Calculated properties

crystal & space group & system & functional & remark & result & experimental value \\
\hline
WMo3O12 & Cm, monoclinic & 2D sheet, 1 layer thick & HSE06@PBE & doubtful & valence band maximum below the vacuum level 9.69 eV & - \\
SnO2 (0001) & P3_121, trigonal & film thickness 6.3 Å & DFT-PBEsol & - & surface energy σ 0.85 J m⁻² & - \\
hexagonal CsMgCl3 (11-20) & - & film thickness 14.9 Å & DFT-PBEsol & doubtful: it includes the strain energy of another functional's geometry & surface energy σ 0.18 J m⁻² & - \\
TaWGeSi3 & Amm2, orthorhombic & Sn substituting for Si (SnSi) (next to 5 Si, 2 Ta and 3 W), 1-in-18 replacement & rev-vdW-DF2 & - & electronic DOS in a window of about ±0.4 eV centered on the Fermi energy 0.269 states/eV per atom & - \\
TaWC & P3m1 & (11-20) surface, 7.7 Å film & DFT-r2SCAN & - & E_vac − EF 3.92 eV & - \\
Al3GaN4 & P3m1, trigonal & Si substituting for Ga (SiGa) (site 1 of 2), 25% Si substitution & DFT (LDA) & doubtful & M_tot per cell 0.108 Bohr magnetons; maximum local spin moment 0.052 Bohr magnetons & - \\
InSb & P3m1, trigonal & neutral In on the Sb site (InSb), calculated in a cell of 36 atoms & DFT-PBE & - & computed HOMO-LUMO energy gap ΔEHL 0.000 eV & - \\
ZrSiC2 (11-20) & P3m1, trigonal & film thickness 8.3 Å & r2SCAN+SOC & doubtful: it includes the strain energy of another functional's geometry & surface energy σ 1.37 J m⁻² & - \\
BaSrCoMnO5 & Pmmm & - & DFT-PBE & - & magnetic moment per atom 0.65 μB per atom & - \\
ZrTi2PdSi4 & Pm, monoclinic & Au substituting for Pd (AuPd), 1-in-4 replacement & PET-OMat-S (machine-learned potential) & - & substitution energy 1.34 eV & - \\
CoNiSi4 & P4/nmm, tetragonal & Ge substituting for Si (GeSi) (next to 2 Co, 2 Ni and 6 Si), 1-in-32 replacement & DFT-PBEsol & - & substitution energy 0.70 eV & - \\
CdCl2 & R-3m, rhombohedral & 2D sheet, 2-layer stack & HSE06@PBE & - & computed smallest direct gap 5.027 eV & bulk CdCl2 (R-3m): band gap 6.4 eV (single crystal, near-normal-incidence reflectance) \\